First-principles data

We ran BEEF-vdW on Ba₂AgCu intermetallic [R3m] and found that its formation energy per atom is -0.19 eV/atom.
When L12-ordered NiPt₃ (sheared by +2.25% between the [110] and [001] axes) is calculated with r2SCAN, the minimum optical phonon frequency ω_min at the Γ point (imaginary modes negative) is 111.6 1/cm.
When BeO (P63mc) at ambient pressure is measured, the thermal conductivity is 2.5 W/(cm K) (approximate). When BeO (bromellite, P63mc) at ambient pressure is measured, the thermal conductivity is 370 W/(m K) (in the basal plane). When BeO (wurtzite, P63mc) at ambient pressure is measured, the thermal conductivity is 250 W/(m K) (ceramic). We ran PET-OMat-S+D3(BJ) (machine-learned potential) on alpha-BeO (at a pressure of 4 GPa) and found that its average κ_L at 300 K is 392.7 W m-1 K-1, its lattice thermal conductivity perpendicular to the c axis at 300 K is 395.2 W m-1 K-1, its c-axis component of the lattice thermal conductivity tensor at 300 K is 387.7 W m-1 K-1 and its directionally averaged lattice thermal conductivity at 300 K without isotope scattering is 400.1 W m-1 K-1.
When IrRhZnAl intermetallic [F-43m] (-0.8% equibiaxial strain in (110)) is calculated with SevenNet-l3i5 (machine-learned potential) (remark: without LO-TO splitting), the maximum zone-center phonon frequency (no LO-TO splitting) is 280 1/cm.
We ran HSE06+D3(BJ) on platinum palladium selenide (PtPdSe₄) [C2/m] (-0.75% equibiaxial strain in (100)) and found that its atomic volume is 18.7 Å^3/atom.
When unstrained HfSe3 (P21/m) is measured, the band gap is 1.02 eV. When HfSe3 [P21/m] (-1.5% uniaxial strain along [010]) is calculated with rVV10, the calculated bandgap is 0.00 eV.
We ran HSE06 on tantalum aluminum germanide (Ta₄AlGe) [I422] and found that its stiffness matrix element C33 is 352.6 GPa, its stiffness matrix element C44 is 167.2 GPa, its isotropic Poisson ratio (VRH) is 0.259, its polycrystalline P-wave velocity is 5.217 km s⁻¹, its speed of sound (shear waves, polycrystal) is 2.975 km s⁻¹ and its Debye temperature (elastic) is 384.1 K.
When magnesium zinc cadmium chloride (Mg₃Zn₂CdCl₆) [C2/m] is calculated with rVV10 (remark: doubtful: it includes the strain energy of another functional's geometry), the alloy formation enthalpy from the R-3m parent compounds MgCdCl₂ and MgZnCl₂ is -1.383 meV atom⁻¹.
We ran r2SCAN on Sc4S [R-3m] (at 0.5 GPa) and found that its a-axis length is 3.426 angstrom, its unit cell dimension c is 33.43 angstrom, its ρ_calc is 3.106 g/cm³, its average distance from each atom to its closest neighbor is 2.849 angstrom, its minimum distance from Sc to its nearest neighbors is 2.548 angstrom and its longest Sc–X distance (X = first-shell neighbor) is 3.426 angstrom.
As measured, UNI (P4/nmm) has a = 3.99, c = 9.2 Å. When UNI [P4/nmm] is calculated with rVV10, the ρ_calc is 8.566 g/cm³, the average distance from each atom to its closest neighbor is 2.669 angstrom, the a-axis length is 3.947 angstrom, the unit cell dimension c is 9.432 angstrom and the mean bond length between the U site and its 4 nearest neighbours is 2.285 angstrom.
We ran r2SCAN on sodium lead cadmium chloride (Na₂PbCdCl₆) [R3] (+0.5% uniaxial deformation along [1-100]) and found that its static dielectric constant κ is 10.0.
When NbMnGa intermetallic [I4mm] is calculated with r2SCAN (remark: doubtful: it relaxed to a cell whose proportions differ from the given one's by over 8%), the polycrystalline P-wave velocity is 4.917 km s⁻¹, the speed of sound (shear waves, polycrystal) is 2.595 km s⁻¹ and the Debye temperature (elastic) is 347.4 K.
We ran MS0 on barium silver gold oxide (Ba₂AgAuO₄) [C2/m] and found that its calculated bandgap is 1.53 eV.
We ran PBEsol on barium palladium phosphide (BaPd₂P₂) [P4/mmm] (fixed CaPd₂P₂ cell) and found that its N(E) within ~0.2 eV of E_F is 0.302 states/eV per atom, its direction-averaged Drude plasma frequency is 3.893 eV, its ab-plane unscreened plasma frequency is 3.795 eV, its c-axis Drude plasma frequency is 4.080 eV, its bulk resistivity × MFP, directional mean is 20.73 10⁻¹⁶ Ω m² and its product of resistivity and electron mean free path in the ab plane is 21.96 10⁻¹⁶ Ω m².
We ran PBEsol on tantalum zirconium tungsten carbide (TaZr₂W₃C₃) [P3m1] and found that its room-temperature resistivity is 35.1 μΩ cm.
When BeCN₂ [I-4m2] is calculated with LDA, the m_e* is 0.76 m_0.
When TiSi₃O₈ [P-4] is calculated with r2SCAN, the atomic volume is 16.8 Å^3/atom.
When sodium gold copper selenide (Na₂AuCuSe₂) [C2/m] is calculated with r²SCAN+D3(BJ)-ATM, the calculated direct gap E_g,dir is 1.099 eV.
We ran HSE06+D3(BJ) on ordered WSe₁.₂₅S₀.₂₅Te₀.₅ [P1] and found that its atomic volume is 19.8 Å^3/atom.
When NbNi₂Cu intermetallic [I4/mmm] is calculated with HSE06, the calculated bandgap is 0.00 eV.
When Mn₂PtSn intermetallic [F-43m] is calculated with HSE06 (remark: not the ground state), the formation energy per atom is -0.32 eV/atom.
When Al₃InBSb₅ [R3m] is calculated with r2SCAN, the ρ_calc is 4.774 g/cm³, the average distance from each atom to its closest neighbor is 2.580 angstrom, the a-axis length is 4.298 angstrom, the unit cell dimension c is 53.20 angstrom and the mean first-shell distance ⟨R⟩ for the Sb site is 2.644 angstrom.
When BiIn₂LaTeS₃ [Pm] is calculated with PBEsol, the atomic volume is 28.5 Å^3/atom.
When Pb5Se4Te [R-3m] is calculated with PBEsol, the formation energy per atom is -0.50 eV/atom.
When Ba₂Pt₃Ga intermetallic [Pmm2] is calculated with PET-OMat-S (machine-learned potential) (remark: without LO-TO splitting), the maximum zone-center phonon frequency (no LO-TO splitting) is 191 1/cm.
We ran BEEF-vdW on ordered Mg₀.₅Hg₀.₂₅Zn₀.₂₅S [P-4m2] and found that its incompressibility is 55 GPa.
In experiments on Ga2Te5 (I4/m), the smallest direct gap is 1.36 eV (film, optical absorption corrected for scattering). We ran PBEsol on gallium telluride (Ga₂Te₅) [I4/m] (+1.2% equibiaxial strain in (001)) and found that its calculated direct gap E_g,dir is 0.821 eV.
We ran r²SCAN+D3(BJ) on hafnium zirconium platinum telluride (HfZrPtTe₆) [P3m1] and found that its atomic volume is 29.1 Å^3/atom.
When ordered LiCl₀.₅Br₀.₅ [P-4m2] (at a pressure of 1 GPa) is calculated with r²SCAN+D3(BJ), the calculated bandgap is 6.03 eV.
When CdSrOTe [P6₃mc] is calculated with HISS, the m_e* is 0.24 m_0.
We ran LDA on TiMo2AlC2 [P63/mmc] and found that its N(E) within ~0.4 eV of E_F is 0.434 states/eV per atom.
We ran r2SCAN on MoNbSeTe₃ [P3m1] and found that its N(E) within ~0.2 eV of E_F is 0.261 states/eV per atom, its spin polarization near the Fermi level is -44.32 % and its maximum spin magnetic moment on a single atom is 0.581 μB.